DFT (LDA) run on zinc-blende ZnS in F-43m, +2.4% biaxial strain in the (001) plane finished: volume = 19.0 Å³ per atom; vs expt.: unstrained ZnS (F-43m): volume 19.78 Å³/atom (diffraction)
DFT (LDA) run on antifluorite dilithium selenide, (001) plane strained biaxially by +1.5% finished: volume = 17.3 Å³ per atom; vs expt.: unstrained Li2Se (Fm-3m): volume 18.05 Å³/atom (diffraction)
DFT (PBEsol) run on ScYN2 in P4/mmm, #123 finished: volume = 12.8 Å³ per atom
DFT (PBEsol) run on NbWMoNi in F-43m finished: volume = 14.8 Å³ per atom
PET-OMAD-S (machine-learned potential) run on L12 Rh3Ti finished: volume = 13.7 Å³ per atom; vs expt.: volume 13.96 Å³/atom (diffraction)
DFT (LDA) run on Mg2BaP2 in P-3m1, #164 finished: volume = 23.9 Å³ per atom
DFT (LDA) run on Co4GeSi3 in R3 finished: volume = 10.7 Å³ per atom
DFT (PBEsol) run on Al2RhIr in P4/mmm, #123, SL with (m, n) = (1, 1) finished: volume = 13.2 Å³ per atom
DFT (PBE) run on HgBe3Te4 in P-43m, #215 finished: volume = 26.0 Å³ per atom
PET-MAD-S 1.6 (machine-learned potential) run on ordered Al0.75In0.25 in I4/mmm, #139 finished: volume = 18.3 Å³ per atom
r²SCAN+rVV10 run on Rh2YGe2 in I4/mmm, #139 finished: volume = 17.3 Å³ per atom; vs expt.: volume 17.18 Å³/atom (diffraction)
DFT (PBE) run on barium hydride nitride in R-3m, #166 finished: volume = 24.2 Å³ per atom; vs expt.: volume 23.97 Å³/atom (293 K, diffraction)
DFT (PBEsol) run on zinc-blende indium monophosphide, (001) plane strained biaxially by -1.5% finished: volume = 25.1 Å³ per atom; vs expt.: unstrained InP (F-43m): volume 25.41 Å³/atom (diffraction)
DFT (PBEsol) run on Ruddlesden-Popper Ba2SnO4 in I4/mmm finished: volume = 16.2 Å³ per atom; vs expt.: volume 16.17 Å³/atom (diffraction)
MACE-MPA-0 (machine-learned potential) run on lithium calcium orthosilicate in I-42m, #121 finished: volume = 10.7 Å³ per atom; vs expt.: volume 10.33 Å³/atom (diffraction)
DFT (PBEsol) run on ordered Mg0.75Cd0.25O in Pm-3m, #221 finished: volume = 10.6 Å³ per atom
DFT (PBEsol) run on IrMo in P-3m1, #164 finished: volume = 14.7 Å³ per atom; vs expt.: IrMo (Pmma): volume 14.64 Å³/atom (diffraction)
SCAN run on tetragonal germanium(IV) oxide, (001) plane strained biaxially by -1.2% finished: volume = 9.2 Å³ per atom; vs expt.: unstrained GeO2 (P42/mnm): volume 9.20 Å³/atom (diffraction)
DFT (PBE) run on ordered CdS0.5Te0.5 in P3m1, #156 finished: volume = 30.6 Å³ per atom
DFT (r2SCAN) run on Heusler AlRu2Nb, under an applied pressure of 3 GPa finished: volume = 14.5 Å³ per atom; vs expt.: AlRu2Nb (Fm-3m) at ambient pressure: volume 14.43 Å³/atom (diffraction)
DFT (PBEsol) run on AlRhRuNb in P4mm, #99 finished: volume = 14.3 Å³ per atom
DFT (r2SCAN) run on B2 MgSc in Pm-3m, #221 finished: volume = 23.3 Å³ per atom
DFT (r2SCAN) run on layered lithium cobalt dioxide finished: volume = 8.1 Å³ per atom; vs expt.: volume 8.04 Å³/atom (298 K, diffraction)
DFT (PBEsol) run on Al in Fm-3m, +0.5% uniaxial strain along [110] finished: volume = 16.2 Å³ per atom; vs expt.: unstrained Al (Fm-3m): volume 16.41 Å³/atom (diffraction)
PBE+D3 run on lithium borocarbide in P63/mmc, #194, under an applied pressure of 6 GPa finished: volume = 7.2 Å³ per atom
DFT (PBEsol) run on CaF2-type platinum dialuminide finished: volume = 17.1 Å³ per atom; vs expt.: volume 17.20 Å³/atom (diffraction)
DFT (PBEsol) run on hcp Zn in P63/mmc, +2.4% biaxial strain in the (0001) plane finished: volume = 14.3 Å³ per atom; vs expt.: unstrained Zn (P63/mmc): volume 15.21 Å³/atom (diffraction)
PET-OMAD-S (machine-learned potential) run on Rh3Nb in Pm-3m, #221 finished: volume = 14.2 Å³ per atom; vs expt.: volume 14.43 Å³/atom (diffraction)
DFT (PBEsol) run on B11 AgZr in P4/nmm, #129 finished: volume = 19.4 Å³ per atom; vs expt.: volume 19.85 Å³/atom (diffraction)
PET-OMAD-S (machine-learned potential) run on Cd3CaO4 in Pm-3m, #221 finished: volume = 13.1 Å³ per atom
DFT (LDA) run on inverse perovskite InLa3N finished: volume = 25.3 Å³ per atom; vs expt.: volume 26.96 Å³/atom (diffraction)
DFT (PBEsol) run on Al2Ni in Cmcm, #63 finished: volume = 13.1 Å³ per atom